Calculated properties

crystal, symmetry, theory, spin magnetization μ₀M [T], measured
Heusler Ni₂MnIn, -, r2SCAN+SOC, 1.04, saturation moment per atom = 1.11 μB (L2_1)
VCo₂Rh, P4/mmm, r2SCAN+SOC, 0.44, -
Co₃Ge, Fm3̄m, r2SCAN+SOC, 1.12, -
MnNi₆Al, P4/mmm, r2SCAN+SOC, 0.85, "Mn0.5Al0.5Ni3 (alloy, Pm-3m): saturation moment per atom = 0.465 μB (Spontaneous magnetisation extrapolated to 0 K)"
lacunar spinel GaV4Se8, F-43m, r2SCAN+SOC, 0.22, "GaV4Se8 (rhombohedral distorted lacunar spinel, R3m): saturation moment per atom = 0.06538 μB (1.8 K, SQUID magnetometry)"
MoFe₄Pt, F4̄3m, r2SCAN+SOC, 1.28, -
Heusler Pd₂MnAl, -, r2SCAN+SOC, 0.87, -
CrMnIrGa, F-43m, r2SCAN+SOC, 0.22, -
CrCo₇, Fm3̄m, r2SCAN+SOC, 1.15, -
MgMnCr₄Se₈, F4̄3m, r2SCAN+SOC, 0.65, -
MnRh₄Ga₃, Pmmm, r2SCAN+SOC, 0.50, -
Heusler Co₂FeSn, -, r2SCAN+SOC, 1.32, "Co2FeSn (Fm-3m): saturation moment per atom = 1.295 μB (film, 5 K, magnetometry)"